Computed values

## LiMoC2 (space group R-3m), (11-20) surface, 9.2 Å film
r2SCAN meta-GGA results
mean nearest-neighbor separation: 1.994 Å
slab thickness between the outermost nuclei: 7.896 Å
minimum distance between any two atoms: 1.877 Å

## Zr3N4 (space group I-43d), neutral Vac_N center, nitrogen-rich, 28 atoms/cell
DFT (PBEsol) results
defect formation enthalpy ΔH_f: 3.85 eV

## InVC2 (space group R3m)
DFT (PBEsol) results
hole effective mass (harmonic mean over directions): 0.800 m₀
modulus of rigidity (Hill average): 46.75 GPa
Hill-averaged Young's modulus: 126.9 GPa
elastic constant C11: 231.8 GPa
elastic constant C12: 129.2 GPa

## MnP-type CrP (100) surface, slab thickness = 7.9 Å
r2SCAN meta-GGA results
remark: doubtful
average DOS within approximately ±0.2 eV of the Fermi level: 0.926 states/eV per atom

## SnGeSe2, sheet
HSE06@PBE results
calculated bandgap: 1.47 eV

## hexagonal CdTe, neutral H_i center, tellurium-rich, 36 atoms/cell
PET-OMAD-S (machine-learned potential) results
defect formation enthalpy ΔH_f: 1.16 eV

## WHfS2Te2 (space group P-6m2), As_Te center, 1 in every 8 substituted
DFT-LDA results
average DOS within approximately ±0.4 eV of the Fermi level: 0.487 states/eV per atom

## TiTa2Si6 (space group C222)
PET-OMAD-S (machine-learned potential) results
remark: without LO-TO splitting
highest phonon wavenumber at q = 0 (without LO–TO splitting): 397 cm^-1

## Nb3Bi (space group Pm-3n)
r2SCAN meta-GGA results
density: 10.56 g/cm³
mean nearest-neighbor separation: 2.756 Å
lattice parameter along the a axis: 5.354 Å
mean interatomic distance between bismuth and its 12 nearest neighbouring atoms: 2.993 Å
experiment: a = 5.32 Å (β-W type, high-pressure phase)

## MgZnO2 (001) surface (space group I41/amd), slab thickness = 8.5 Å
DFT-LDA results
calculated bandgap: 1.61 eV
experiment: MgZnO2 (alloy, P63mc): band gap 4.5 eV (film)

## InAlAsP (space group P3m1), neutral P_Al center, 36 atoms per supercell
HSE06@PBE results
calculated widest gap in the density of states around E_F: 0.718 eV
calculated occupied-unoccupied gap: 0.718 eV

## Ba2LaNbO6 (space group C2/m), neutral Vac_O center (3-fold site), 30-atom supercell, elemental reference states
DFT (PBE) results
defect formation enthalpy ΔH_f: 6.14 eV

## Ga3AlN4 (space group P3m1), neutral Vac_N center (site 2 of 4), 32-atom simulation cell, +3% equibiaxial strain parallel to (0001)
HSE06 hybrid DFT results
calculated widest gap in the density of states around E_F: 1.914 eV
calculated occupied-unoccupied gap: 0.000 eV
experiment: Al0.25Ga0.75N (alloy, amorphous): optical gap 4.1 eV (film, from transmission cutoff near 300 nm, UV-visible transmission)

## SrPd2As2 (100) surface (space group I4/mmm), slab thickness = 4.4 Å
PBE+rVV10L results
remark: doubtful: it includes the strain energy of another functional's geometry
specific surface energy: 0.84 J/m^2

## Ni2SiGe (space group Pmc21)
MACE-MPA-0 (machine-learned potential) results
remark: without LO-TO splitting
highest phonon wavenumber at q = 0 (without LO–TO splitting): 342 cm^-1

## WRuO4, slab cut parallel to the (100) plane, ~10 Å thick ({110} of the parent tetragonal lattice), outermost O replaced by S
DFT (PBE) results
E_vac − E_F: 4.85 eV

## TaSiAs (space group P4/nmm), Ga substituting for Si, 1 in 8
DFT (PBEsol) results
substitution energy E_sub: 0.45 eV

## WMoSe2Te2 (space group P3m1), neutral Se vacancy (next to 3 W), 24-atom cell, from the pure elements
PET-OMAD-S (machine-learned potential) results
remark: doubtful: it includes the strain energy of another functional's geometry
defect formation enthalpy ΔH_f: 3.51 eV

## SnMoS4 (space group Pmmn), ultrathin sheet, 2 monolayers
PBE+D3(BJ) results
average DOS within approximately ±0.2 eV of the Fermi level: 0.356 states/eV per atom

## WMoSi4 (space group C2/m), (100) surface, 3.9 Å film
DFT-LDA results
E_vac − E_F: 4.60 eV

## PtCuAl3 (space group P3m1), Co_Cu center, 1 in every 6 substituted
DFT (PBEsol) results
average DOS within approximately ±0.4 eV of the Fermi level: 0.207 states/eV per atom

## CoNi2TeO6 (space group R3), neutral Te_Ni center (site 1 of 2), 40 atoms per supercell
DFT (PBE) results
remark: doubtful: the moment doesn't fit the electron count, so bands are partly filled on this k-mesh
total magnetization of the cell: 12.46 μB
highest spin moment of any atom: 2.414 μB

## SnGe7Si4 (space group P3m1), P_Si center (site 4 of 4), 1 in every 12 substituted
DFT (PBEsol) results
lattice parameter along the a axis: 4.019 Å
unit cell dimension c: 19.60 Å
average distance from the impurity site to the 4 nearest atoms: 2.434 Å
per-atom volume change ΔV/V_0: 0.288 %

## Ti2Pd3 (001) surface (space group Cmcm), slab thickness = 9.1 Å
DFT (PBEsol) results
specific surface energy: 1.76 J/m^2

## Zr4PtPd3Si4 (space group Pm)
DFT (PBE) results
cell volume per atom: 16.6 Å^3/atom

## BiSbSeTe2 (space group R3m), ultrathin sheet, 1-layer
RPBE+D3 results
remark: doubtful: differences from other cells or methods may come from unequal k-meshes, smearings or other settings
hole effective mass (harmonic mean over directions): 0.294 m₀

## Ti2O3 (0001) surface (space group R-3c), slab thickness = 9.2 Å
PBEsol+D3(BJ) results
specific surface energy: 2.44 J/m^2

## CdMg3Se2Te2 (space group Cmm2)
PET-OMAD-S+D3(BJ) (machine-learned potential) results
bulk modulus K: 44 GPa

## Pt2GeSi, slab cut parallel to the (100) plane, ~8 Å slab cut parallel to the {110} planes of the tetragonal parent structure
DFT-LDA results
calculated bandgap: 0.00 eV

## Ga2AlP3 (100) surface (space group I-4m2), slab thickness = 5.8 Å
PET-OMAD-S+D3(BJ) (machine-learned potential) results
specific surface energy: 1.26 J/m^2

## CoNiSi2 (space group Pmn21)
DFT (PBEsol) results
remark: doubtful: it includes the strain energy of another functional's geometry
E_f: -0.61 eV atom⁻¹

## Ti2InN3 (space group P-3m1), S substituting for N (next to 3 In and 3 Ti), 1 in 12
DFT (PBE) results
average DOS within approximately ±0.4 eV of the Fermi level: 0.287 states/eV per atom